DFT results

[r2SCAN+U] Li3V2O5 (space group C2/m): formation energy per atom = -2.5 eV/atom
[r²SCAN] MnPt3 (space group P6_3/mmc): V/N = 15 Å3/atom [lab value: MnPt3 (Pm-3m): volume 14.80 Å³/atom (diffraction)]
[r2SCAN+D4] Pt5Te2Cl8 (space group C2/m): V/N = 25 Å3/atom
[r2SCAN linear response, Monte Carlo] copper monoxide (space group I4/mmm): Néel temperature from linear-response theory = 262 K [lab value: CuO (phase not stated): Néel temperature 230 K (paramagnetic to noncollinear spiral antiferromagnetic; collinear below 213 K)]
[GGA-PBE] Ta6Ni5B4 (space group Immm): net spin moment = 0.0 μB/atom
[r2SCAN+rVV10] MgCoB (space group P4/nmm): formation energy per atom = -0.1 eV/atom
[r2SCANh] LiMgP (space group P6_3mc): calculated lowest direct bandgap = 3.17 eV, density ρ = 1.91 g/cm³, signed distance to the hull of all other phases (positive above) = 103 meV/atom
[GGA-PBE] NaCl-type ZrSe, NSP calculation: calculated E_g = 0.0 eV
[r2SCAN+rVV10] Mn14Ni8Si7 (space group Fm-3m) (remark: the magnetic order is undecided): net spin moment = 1.7 μB/atom
[r2SCAN+rVV10] TaNS (space group Pmmn): V/N = 17 Å3/atom
[r²SCAN] cobalt(III) phosphate (space group P3_121): V/N = 13 Å3/atom
[r2SCAN+rVV10] arsenious oxide (space group Cc): net spin moment = 0.0 μB/atom
[r2SCAN+rVV10] FeGa2S4 (space group I-42m): largest local moment = 3.24 μB, magnetization = 0.00 T, energy gain of the FM state over the most stable alternative spin configuration = -17 meV per magnetic atom
[DD-RSH-CAM with spin-orbit coupling] Ba2GaNbO6 (space group Fm-3m): offset of the lowest direct gap above the band gap calculated with DD-RSH-CAM = 0.00 eV
[GGA-PBE] CaLa3Mn3I (space group R-3m): formation energy per atom = 0.2 eV/atom
[r2SCAN+U] Na5Ni2O7 (space group C2/m): formation energy per atom = -1.1 eV/atom
[r2SCAN+rVV10] KSb (space group P2_1/c): formation energy per atom = -0.6 eV/atom [lab value: formation enthalpy -83 kJ/mol (298 K, thermochemical tables)]
[r²SCAN] Na4AgWO6 (space group C2/m): density ρ = 5.49 g/cm³, signed distance to the hull of all other phases (positive above) = 41 meV/atom, cohesive energy (E_coh) = 4.48 eV/atom
[r2SCAN+rVV10] La2Bi2Th3O12 (space group I4/mmm), no spin: formation energy per atom = -3.3 eV/atom
[GGA-PBE] SrHgTi2O6 (space group Immm): V/N = 12 Å3/atom
[r2SCAN+U, with Eu²⁺ and U = 5 eV] Eu2SbI (space group R-3m): position of the lowest unoccupied 4f level (r2SCAN+U) = 9.0 eV, position of the highest occupied 4f level (r2SCAN+U) = -1.5 eV
[r²SCAN] ordered Cs0.5K0.5FeO2 (space group P222_1): formation energy per atom = -1.8 eV/atom
[r2SCANh] KTaTeO6 (space group Imma): net spin moment = 0.0 μB/atom
[r2SCANh] chalcopyrite CuGaSe2 (space group I-42d): V/N = 22 Å3/atom [lab value: volume 21.76 Å³/atom (293 K, diffraction)]